| Crystal | Symmetry | System | Method | Remark | Result | experimental value |
|---|---|---|---|---|---|---|
| (110)-oriented Tl2ZnSiTe4 surface | I-42m, No. 121 | - | r2SCAN | - | ionization potential 4.7 eV | - |
| (0001)-oriented tungsten trioxide surface | R3, No. 146 | - | r2SCAN+U | may be polar | surface energy σ 0.9 J/m2 | - |
| (10-11)-oriented Sc2Tc3Ru surface | P63/mmc, No. 194 | - | r2SCAN | - | surface energy σ 2.4 J/m2 | - |
| Si(BO3)F | R3 | - | r2SCAN, of the electrons alone, at long wavelengths | - | birefringence 0.117; refraction index 1.386 | - |
| defect chalcopyrite zinc aluminum telluride | - | - | r2SCAN | - | compression modulus 35 GPa | - |
| RbK2InAs2 | Pbcm, No. 57 | - | r2SCAN+rVV10 | - | E_form -0.6 eV per atom | - |
| diplatinum silicide | Fm-3m, No. 225 | - | PBEsol | - | calculated band-gap energy 0.0 eV | - |
| MgNbB4 | P6/mmm, No. 191 | - | PBEsol | - | modulus of rigidity 174 GPa; Young's modulus (Y) 407 GPa | - |
| Zn3SiAs2Se2 | P-4m2 | - | r2SCAN | - | magnetization M 0.0 μB/atom | - |
| (11-1)-oriented RbSbS2 surface | C2/c, No. 15 | - | r2SCAN+rVV10 | - | surface energy σ 0.3 J/m2 | - |
| α-titanium aluminum carbide 312 | - | spin-orbit: if heavy | r2SCAN | - | ρ(300 K) for 8 nm × 8 nm wire (r2SCAN, SOC-corrected where applicable) 23.9 uOhm cm | - |
| GeNb2O6 | Cc | - | r2SCANh | without LO-TO splitting | highest optical phonon frequency at Γ 930 cm-1 | - |
| Zr2Ta2O9 | P2/m, No. 10 | temperature: 300, grain: 20 | HSE06 | - | κL along c at 300 K (HSE06, phonon BTE) 3.50 W/(m·K) | - |
| Li5MgN4 | P4/m | - | r2SCAN | - | compression modulus 80 GPa | - |
| Li2Pd | R-3m, No. 166 | - | rev-vdW-DF2 | - | atomic volume 15 Å³ per atom | Li2Pd (P6/mmm): volume 14.09 Å³/atom (diffraction) |
| orthorhombic zinc monoarsenide | - | temperature: 300 | Boltzmann equation in PBEsol | - | mean κL at 300 K (BTE, PBEsol) 2.86 W/(m·K); smallest eigenvalue of κ_lat (PBEsol, phonon BTE, T = 300 K) 2.45 W/(m·K); lattice thermal conductivity anisotropy κ_max/κ_min at 300 K (PBEsol, BTE) 1.30; mean relative phonon linewidth at 300 K (BTE, PBEsol) 4.06 %; ratio of off-diagonal to total phonon thermal conductivity at 300 K in a PBEsol BTE calculation 7.34 % | thermal conductivity 2 W/(m K) (295 K, total conductivity measured at 2-400 K) |
| TaMoNiB2 | Imm2 | (010) surface, no spin | r2SCAN | - | surface energy σ 3.2 J/m2 | - |
| gallium nitride | P3m1, No. 156 | - | HSE06 | - | calculated band-gap energy 1.8 eV | GaN (phase not stated): band gap 3.5 eV (300 K, direct, approximate) |
| LuAG (LuAG) | - | - | HSE06 | - | calculated lowest direct bandgap 6.66 eV; calculated band gap including spin-orbit coupling 6.62 eV | band gap 7.0 eV (garnet) |
| CoAu2AlO4 | P-3m1 | carriers: holes | PBEsol, with the gap widened to HSE06's | - | electronic dielectric constant with a scissor shift to the HSE06 band gap 10.4; static dielectric constant with the band gap corrected to the HSE06 value 14.2 | - |
| AgSi2P3 | Imm2, No. 44 | - | HSE06 | - | calculated band-gap energy 0.3 eV | - |
| Cu3HgZn2GaSiTe8 | P-4 | temperature: 300 | r2SCAN | - | max. principal κL (300 K, BTE, r2SCAN) 3.05 W/(m·K); directionally averaged lattice thermal conductivity κl at 300 K for a monoisotopic composition (Peierls–Boltzmann equation, r2SCAN) 2.96 W/(m·K); four-phonon contribution to the total scattering rate of heat-carrying phonons at 300 K (BTE, r2SCAN) 17.3 %; κ-weighted median phonon MFP (r2SCAN, BTE, 300 K) 62.7 nm; r2SCAN-BTE κl ∥ a at 300 K 3.05 W/(m·K); lattice thermal conductivity along the b axis at 300 K (BTE, r2SCAN) 3.05 W/(m·K) | - |
| Sc5N4F | I4/m | - | r2SCAN, from the optical spectrum | - | plasma frequency of the conduction electrons 4.52 eV | - |
| (001)-oriented potassium surface | P63/mmc, No. 194 | another termination | r2SCAN | perhaps lowered by a distortion | surface energy σ 0.1 J/m2 | K (bcc, Im-3m): mean surface energy 0.149 J/m² |